At the HSE06@PBE level, Ca2 Ge1 (Pnma, No. 62) (-1% equibiaxial strain in (001)) shows a computed energy gap of 0.80 eV.
According to PBE0, Ge1 Hf2 O8 Sn1 (Cmm2, No. 35) (at a pressure of 6 GPa) has a computed energy gap of 5.01 eV.
According to HSE06, Hf1 Se4 Sn1 (P-3m1, No. 164) has a computed energy gap of 0.94 eV.
According to PBE+D2, Mo1 Si2 (Fm-3m, No. 225) has a computed energy gap of 0.00 eV.
At the r2SCANh level, Hf3 O8 Zr1 (C2/m, No. 12) shows a computed energy gap of 5.34 eV.
According to PBE0@PBE, As1 Cd1 Mg2 P1 (P3m1, No. 156) (+2.4% equibiaxial strain in (0001)) has a computed energy gap of 1.34 eV.
According to GW (G0W0 from PBE), Al1 As1 In1 P1 (R3m, No. 160) has a computed energy gap of 1.30 eV.
At the PBE0@PBE level, Cd8 S2 Se3 Te3 (Pm, No. 6) shows a computed energy gap of 1.53 eV.
At the PBEsol+D3(BJ) level, β-GaSe shows a computed energy gap of 0.81 eV. In the lab, it shows a band gap of 2.0 eV.
At the LAK level, Ni3 Si2 (P-6m2, No. 187) shows a computed energy gap of 0.00 eV.
According to PBE, Al6As5Sb (P1) (on the lattice of Ga6As5Sb) has a computed energy gap of 1.10 eV.
According to r2SCAN+D3(BJ), W2SeTe3 (Pm) (+3% uniaxial strain along [010]) has a computed energy gap of 0.00 eV.